Within r2SCAN meta-GGA, intermetallic Mg2Ni3Be (P63/mmc) is found to have a V/N of 12 Å3/atom. the lanthanum magnesium arsenide La6Mg2As7 (R-3) was studied in r2SCAN meta-GGA, where its V/N equals 28 Å3/atom. Within r2SCAN+rVV10, the strontium bismuth telluride SrBi2Te4 (R-3m) is found to have a total magnetic moment per atom of 0.0 μB/atom. Within DFT (PBE), B2 CaPd is found to have a volumetric mass density of 5.50 g/cm3, a signed distance to the hull of all other phases (positive above) of -10 meV/atom, a cohesion energy of 3.47 eV per atom and a density of states at the Fermi level of 0.37 per eV per atom. LaTiO3Cl (C2/m) was studied in r2SCANh, where its total magnetic moment per atom equals 0.0 μB/atom. Within r2SCAN+rVV10, CsNd2Te6 (I4/mmm) (remark: 4f moments left out) is found to have a total magnetic moment per atom of 0.0 μB/atom. MnPdHg8 (Pm) was studied in r2SCAN meta-GGA, where its calculated band gap equals 0.0 eV. the potassium niobium oxide KNb2O4 (Pmm2) was studied in r2SCAN meta-GGA, where its total magnetic moment per atom equals 0.0 μB/atom. Within r2SCAN+U, HgCo3O6 (C2/m) is found to have a ΔEf of -0.9 eV per atom. EuSb2O4I (P4/mmm) was studied in r2SCAN meta-GGA, where its V/N equals 18 Å3/atom. Within HSE06 hybrid DFT, As2SO6 (P21212) is found to have a calculated minimum direct band gap of 6.01 eV. Within r2SCAN meta-GGA, lithium borocarbide (P-6m2) is found to have a total magnetic moment per atom of 0.0 μB/atom. FeIn2O5H (C2/c) was studied in r2SCAN+rVV10, where its volumetric mass density equals 6.26 g/cm3, its signed distance to the hull of all other phases (positive above) equals 117 meV/atom and its cohesion energy equals 4.60 eV per atom. NpF3 (P63/mmc) was studied in r2SCAN+rVV10, where its calculated minimum direct band gap equals 1.64 eV. ordered Hg0.5Cd0.5O (C2/m) was studied in r2SCAN meta-GGA, where its rigidity modulus equals 14 GPa and its Young's modulus E equals 40 GPa. Within r2SCAN+U, MoSbO4 (I41md) is found to have a calculated minimum direct band gap of 0.83 eV. Within r2SCAN+rVV10, U2Cu2As3O (P4/nmm) is found to have a ΔEf of -1.2 eV per atom. Within the learned potential PET-MAD, at its own relaxed structure and not DFT's, PdTeI2 (C2/m) is found to have a volume of the structure optimised with an ML potential alone of 35.40 Å3/atom, a formation energy E_f from a purely MLIP-based relaxation of -0.271 eV per atom and a ML-potential energy above competing phases at the potential's own optimised structure of 48 meV/atom. Experimentally, MgSiN2 (Pna21) has a density of 3140 kg/m³ (ceramic, 300 K). Experimentally, MgSiN2 (Pna21) has a smallest direct gap of 6.35 eV (film, optical transmittance). Within HSE06 hybrid DFT, orthorhombic MgSiN2 (Pna21) is found to have a calculated minimum direct band gap of 6.00 eV, a volumetric mass density of 3.16 g/cm3 and a signed distance to the hull of all other phases (positive above) of -215 meV/atom. Within DFT (PBE), KB3O4F2 (P21) is found to have a volumetric mass density of 1.80 g/cm3 and a cohesion energy of 6.05 eV per atom. As measured, PbF4 (I4/mmm) has a density of 6.7 g/cm³ and a cohesive energy of 3.02 eV per atom (heats of formation). lead tetrafluoride (I41/a) was studied in DFT (PBE), where its volumetric mass density equals 6.61 g/cm3, its signed distance to the hull of all other phases (positive above) equals 17 meV/atom and its cohesion energy equals 3.33 eV per atom. the tantalum vanadium sulfide Ta2VS6 (Cm) was studied in r2SCAN+rVV10, where its V/N equals 19 Å3/atom. the technetium iron silicide Tc2FeSi (Fm-3m) was studied in DFT (PBE), where its total magnetic moment per atom equals 0.0 μB/atom. A (102) slab of yttrium tungsten carbide YWC2 (Pnma) was studied in r2SCAN meta-GGA, where its electron work function equals 3.3 eV.